Computed values

Compound, Space group, Case, Theory, Remark, Result, measured
K2CdTe2, "Ibam, no. 72", -, HSE06, -, calculated lowest direct bandgap 2.665 eV, -
AgCuSi, F-43m, -, LDA, -, DOS within ~0.2 eV of EF 0.364 states/eV per atom; average Fermi velocity 11.10 10⁵ m/s, -
Li2CaMgBr6, "R3, no. 146", -, r2SCAN, -, electron effective mass m* 0.35 mₑ, -
PbSe (lead(II) selenide), "P6_3mc, no. 186", -, LDA, without LO-TO splitting, maximum zone-center phonon frequency (no LO-TO splitting) 186 cm⁻¹, -
AuCuAl2Te4, "I-42m, no. 121", -, HSE06, -, electron effective mass m* 0.13 mₑ, -
Ba4Se2BrCl3, "Cm, no. 8", on the lattice of Sr4Se2BrCl3, evGW0@r2SCAN, -, calculated electronic band gap 4.68 eV, -
HfSnS2Te2, "P3m1, no. 156", +2% uniaxial strain along [11-20], HISS, -, calculated electronic band gap 0.00 eV, -
NbNiGe, "I4/mmm, no. 139", -, PET-OMat-S (machine-learned potential), -, enthalpy of formation -0.44 eV atom⁻¹, -
TaRuAgCu, Pmmm, -, PBEsol, -, enthalpy of formation 0.11 eV atom⁻¹, -
ordered ZnSe0.5Te0.5, "P3m1, no. 156", -, PBEsol+D3, -, cell volume per atom 24.3 Å3/atom, -
Ag3Co, "I4/mmm, no. 139", -, HSE06, not the ground state, enthalpy of formation 0.07 eV atom⁻¹, -
Mg4ZnCd3Al4, "P-43m, no. 215", -, r2SCAN+SOC, -, cell volume per atom 21.5 Å3/atom, -
W2Ru, "Cmmm, no. 65", -, r2SCAN, -, cell volume per atom 15.3 Å3/atom, -
SrCuAsF, "P4/nmm, no. 129", -, vdW-DF2, -, lowest optical-branch frequency at the BZ center (negative for an imaginary mode) 50.42 cm⁻¹, -
Cu3Y3SeS5, "P31m, no. 157", -, PET-OMat-S (machine-learned potential), -, lowest optical-branch frequency at the BZ center (negative for an imaginary mode) 34.24 cm⁻¹, -
La2CuAl3, "Cm, no. 8", -, r2SCAN+SOC, -, enthalpy of formation -0.45 eV atom⁻¹, -
Ge4SF6, "R3, no. 146", at 3 GPa, r2SCAN+D3(BJ), without LO-TO splitting, maximum zone-center phonon frequency (no LO-TO splitting) 501 cm⁻¹, -
Nb3CN2, Amm2, -, r2SCAN, -, calculated electronic band gap 0.00 eV, -
Ba2AlBiO6, "Fm-3m, no. 225", -, PBEsol, -, bulk modulus B 141 GPa, -
Fe3GaSb2, P6/mmm, -, BEEF-vdW, -, DOS within ~0.4 eV of EF 0.946 states/eV per atom; largest on-site spin moment 1.916 μ_B, -
BiYF6, "Fm-3m, no. 225", -, GAM, -, average electronic part of the relative permittivity 2.183; long-wavelength refractive index n∞ averaged over polarisation directions 1.477; ne − no 0.000, -
Fr4BiAsP4, Fmm2, -, PBEsol, -, enthalpy of formation -0.33 eV atom⁻¹, -
Cs3RbPd2Te2Se2, P1, -, PBEsol, -, "isotropic aggregate VP 2.535 km s⁻¹; speed of sound (shear waves, polycrystal) 1.205 km s⁻¹; Debye temperature from elastic constants 125.2 K", -
BaHBr2, "P2/m, no. 10", -, LDA, -, average electronic part of the relative permittivity 3.434; long-wavelength refractive index n∞ averaged over polarisation directions 1.853, -
Sc2InGaO6, "P-3m1, no. 164", at 1.5 GPa, LDA, -, calculated lowest direct bandgap 2.165 eV, -
Y4Pt3Pd, P4/mmm, -, PET-OMat-S (machine-learned potential), -, lowest optical-branch frequency at the BZ center (negative for an imaginary mode) 32.41 cm⁻¹, -
Ca2AuN, "R3m, no. 160", -, PBEsol, -, cell volume per atom 19.5 Å3/atom, Ca2AuN (Cmcm): volume 19.89 Å³/atom (diffraction)
TaInS2, "P-6m2, no. 187", -1.2% uniaxial strain along [0001], PET-OMAD-S (machine-learned potential), -, cell volume per atom 19.9 Å3/atom, -
WTiS2Se2, P-6m2, -, SevenNet-l3i5 (machine-learned potential), doubtful: it includes the strain energy of another functional's geometry, enthalpy of formation -0.87 eV atom⁻¹, -
AgAl4, "I4/mmm, no. 139", -, HISS, -, cell volume per atom 16.4 Å3/atom, -
rock-salt radium sulfide, -, -, HISS+SOC, -, calculated lowest direct bandgap 3.452 eV, -
La2NiP2, I4/mmm, +3% biaxial strain in the (100) plane, HSE06, without LO-TO splitting, maximum zone-center phonon frequency (no LO-TO splitting) 358 cm⁻¹, -